First-principles data

Formula; Symmetry; Case; Theory; Remark; Result; experiment
GeSi3O8; No. 71; +1.5% biaxial strain in the (001) plane; GW (G0W0@PBE); -; calculated Eg (direct) 6.135 eV; -
FeB-type HfSi; Pnma; -1% biaxial strain in the (001) plane; PBE; -; "electronic density of states near the Fermi level (within about 0.2 eV) 0.234 states/eV per atom; E_strain 3.527 meV atom⁻¹; avg. in-plane stress (+ = tension) -3.310 GPa"; -
Bi2Te3; -; freestanding sheet, +0.5% biaxial strain in its plane; MS2; -; conduction band minimum below the vacuum level 4.5 eV; -
ScInAl2N4; No. 111; -; PBEsol; -; static εr 11; -
cubic K2SnCl6; -; -1% uniaxial strain along [111]; PET-OMat-S (machine-learned potential); -; "E_strain 0.177 meV atom⁻¹; uniaxial stress σ (positive in tension) -0.188 GPa"; -
ZrTi2Nb2N5; No. 44; -; PBE; -; electronic density of states near the Fermi level (within about 0.2 eV) 0.455 states/eV per atom; -
Li8Ni2Ge3; No. 167; -; PBE; -; "a 7.224 angstrom; cell length c 24.41 angstrom"; -
K2CdHgBr6; P4/mmm; at 4.5 GPa; MACE-MPA-0 (machine-learned potential); -; mean atomic volume 31 Å³/atom; -
In4Te5S; No. 8; -; mBJ; -; CBM effective mass 0.19 m_e; -
orthorhombic MnCoGe; -; -; PBE; -; formation energy from the elements -0.2 eV/atom; -
Ni2PtCuAl2; No. 115; at 10 GPa; LDA; -; mean atomic volume 14 Å³/atom; -
YI3; No. 162; on the lattice of BiI3; rev-vdW-DF2; -; calculated electronic band gap 2.7 eV; -
Ti2Pt3Se10; No. 164; -1.5% biaxial strain in the (11-20) plane; PBE+D3(BJ); -; "a 3.641 angstrom; cell length c 25.98 angstrom; density 8.094 g/cm^3; avg. NN distance rNN 2.520 angstrom; smallest first-neighbour distance of titanium 2.559 angstrom; longest Ti–neighbour distance in the first coordination sphere 2.595 angstrom"; -
La8N4S3Se3; No. 6; -; MACE-MPA-0 (machine-learned potential); -; "Voigt–Reuss–Hill shear modulus 29.15 GPa; isotropic Young's modulus in the Voigt–Reuss–Hill (VRH) scheme 74.72 GPa"; -
AlGa3O6; No. 146; -; PBE; doubtful: it includes the strain energy of another functional's geometry; formation energy from the elements -2.1 eV/atom; -
LiTaO3; No. 63; -; PBE; -; energy relative to the Pnma phase 38.34 meV atom⁻¹; -
VSiC2; No. 156; -0.8% biaxial strain in the (0001) plane; PBEsol; -; "electronic density of states near the Fermi level (within about 0.2 eV) 0.432 states/eV per atom; E_strain 1.918 meV atom⁻¹; avg. in-plane stress (+ = tension) -3.353 GPa"; -
CaNiOS; No. 47; -; MACE-MPA-0 (machine-learned potential); "doubtful: it relaxed to a cell whose proportions differ from the given one's by over 8%; without LO-TO splitting"; highest phonon wavenumber at q = 0 (without LO–TO splitting) 375 cm-1; -
Re2MoO9; No. 123; -3% uniaxial strain along [110]; PBE; -; mean atomic volume 14 Å³/atom; -
HfNbN2; No. 156; -; MACE-MPA-0 (machine-learned potential); doubtful: it relaxed to a cell whose proportions differ from the given one's by over 8%; mean atomic volume 14 Å³/atom; -
Cd4SSe2Te; No. 25; +2% uniaxial strain along [010]; PBEsol; -; "longest Se–neighbour distance in the first coordination sphere 2.652 angstrom; avg. transverse strain εT -0.740 %"; -
Pb2HfTiO6; No. 123; -; revPBE; doubtful: it includes the strain energy of another functional's geometry; formation energy from the elements -2.3 eV/atom; -
Cs6MnFeO5; No. 8; -; PBE+U; -; net magnetization 0.1 μB per atom; -
Si2CN4; No. 41; +2.4% biaxial strain in the (001) plane; PBEsol; -; mean atomic volume 14 Å³/atom; -
SnSi5Ge6; No. 156; -; PET-OMat-S (machine-learned potential); -; mean atomic volume 23 Å³/atom; -
SbFeCTe; Pmn21; -; r2SCAN; doubtful: it includes the strain energy of another functional's geometry; formation energy from the elements 0.7 eV/atom; -
GaAl2As3; No. 156; -; GFN1-xTB (tight binding); -; mean atomic volume 22 Å³/atom; -
ScInAlN3; No. 44; -0.5% uniaxial strain along [001]; SevenNet-l3i5 (machine-learned potential); -; mean atomic volume 11 Å³/atom; -
KCuH2O2; No. 5; -; MACE-MPA-0+D3(BJ) (machine-learned potential); -; minimum optical phonon frequency ω_min at the Γ point (imaginary modes negative) -72.55 cm-1; -
CdZnHg2Te4; No. 111; +3% uniaxial strain along [001]; Stillinger-Weber (force field); -; "E_strain 3.283 meV atom⁻¹; uniaxial stress σ (positive in tension) 1.101 GPa"; -
Ge5Si11; No. 6; +1% biaxial strain in the (001) plane; r2SCAN; -; "longest Ge–neighbour distance in the first coordination sphere 2.442 angstrom; strain perpendicular to the (001) plane -0.370 %"; -
Li2MgMn3O8; No. 166; -2.4% biaxial strain in the (0001) plane; LAK; -; net magnetization 0.6 μB per atom; Li2MgMn3O8 (P4332): net moment = 0.643 μB/atom (roughly, at 1.8 K, by magnetisation measurements, on a polycrystal)